compound	space group	measured	theory	cell length a [Å]	unit-cell parameter c [Å]
Tl6SeI4	P4/mnc	a = 9.178, c = 9.675 Å (diffraction)	HSE	9.486	9.988